Compound & Symmetry & System & measured & Method & Volume [Å³/atom] \\
\hline
chalcopyrite AgAlSe2 & - & - & volume 23.83 Å³/atom (diffraction) & PET-OMAD-S (machine-learned potential) & 24.1 \\
Cd2 Mg1 Sn1 & P4/mmm, tetragonal & - & - & PET-OMAD-S (machine-learned potential) & 21.9 \\
Fr5CuO2Po & P4/mmm & +0.5% uniaxial strain along [110] & - & DFT-r2SCAN & 41.0 \\
As2 Ba2 O1 Zn2 & I4/mmm, tetragonal & - & - & DFT-HSE06 & 23.4 \\
CuPt-ordered InAlP2 & R3m & -1% biaxial strain in the (0001) plane & - & PET-OMat-S+D3(BJ) (machine-learned potential) & 22.4 \\
Hf3WO8 & Immm & - & - & DFT-HSE06 & 12.3 \\
Ag2 K2 Se4 Ti1 & C222, orthorhombic & - & - & MACE-MPA-0 (machine-learned potential) & 29.2 \\
SnGeTe2 & Pm & - & - & DFT (LDA) & 28.0 \\
Cl6 Rb1 Re1 & R-3, rhombohedral & - & - & r2SCAN+D3(BJ)-ATM & 26.2 \\
HgIn2Se4 & P-42m & - & HgIn2Se4 (I-4): volume 28.00 Å³/atom (diffraction) & PET-OMAD-S (machine-learned potential) & 28.3 \\
rhombohedral BaBiO3 & R-3 & +1.6% uniaxial strain along [0001] & unstrained BaBiO3 (R-3): volume 16.52 Å³/atom (diffraction) & DFT-PBEsol & 16.5 \\
Be1 Ca2 N2 & I4/mmm, tetragonal & - & - & AM05 & 14.3 \\
Al1 S4 W1 & Cmmm, orthorhombic & - & - & DFT-PBEsol & 18.6 \\
As5 B2 Ga3 & Imm2, orthorhombic & - & - & PET-OMat-S+D3(BJ) (machine-learned potential) & 18.8 \\
Gd2 In1 & P63/mmc, hexagonal & - & volume 28.57 Å³/atom (diffraction) & DFT-PBEsol & 27.6 \\
In5Al2P4As3 & R3m & +2.4% biaxial strain in the (0001) plane & - & HISS & 25.7 \\
Ba1 Ca2 P2 & P-3m1, trigonal & uniaxial strain ∥ [11-20]: +1.5% & - & DFT-HSE06 & 31.0 \\
CaMgYZn & P4mm & - & - & DFT-PBEsol & 25.5 \\
Mo1 Ta1 Ti1 W1 & Pmmm, orthorhombic & - & - & DFT-PBEsol & 16.0 \\
Mg2PdPtH8 & C2/m & - & - & PET-MAD-S 1.6 (machine-learned potential) & 9.4 \\
Ca1 S1 Se2 Sr2 & C2/c, monoclinic & - & - & DFT-r2SCAN & 28.2 \\
Se4 Sn1 Zn3 & I-42m, tetragonal & - & - & PET-OMat-S (machine-learned potential) & 27.0 \\
Br1 H4 I1 Li2 O2 & Pmm2, orthorhombic & uniaxial strain ∥ [001]: +0.5% & - & DFT (LDA) & 12.9 \\
Al3 Rh1 & Pm-3m, cubic & - & - & SCAN & 14.1 \\